Computed values

orthorhombic Cu3TaSe2S2 (Cmm2), (001) in-plane biaxial strain of -1% / MS2 / calculated electronic band gap 1.79 eV
purple plague (AuAl2) (Fm-3m), under an applied pressure of 5 GPa / DFT-PBE / calculated electronic band gap 0.00 eV [experiment: AuAl2 (Fm-3m) at ambient pressure: band gap = 0 eV (a metal, no gap)]
2H-CuInO2 / mBJ / calculated electronic band gap 0.66 eV
ZnTi (Pm-3m), on the lattice of ZnLi / DFT-r2SCAN / calculated electronic band gap 0.00 eV
trigonal MgZn3S4 (P3m1) / GLLB-SC / calculated electronic band gap 3.75 eV [experiment: Zn0.75Mg0.25S (alloy, P63mc): band gap = 3.95 eV (film, 300 K, optical transmission)]
hexagonal ZnTe (P6_3mc), +0.5% uniaxial deformation along [0001] / r²SCANh / calculated electronic band gap 2.50 eV [experiment: unstrained ZnTe (phase not stated): band gap = 2.26 eV (300 K, direct; zincblende and wurtzite not distinguished)]
Mg4CdS5 (R3m), on the lattice of Mg4CdSe5 / DFT-PBE / calculated electronic band gap 1.83 eV
orthorhombic Hf2ZrNbSi4 (Pmmm), under an applied pressure of 12 GPa / rSCAN / calculated electronic band gap 0.00 eV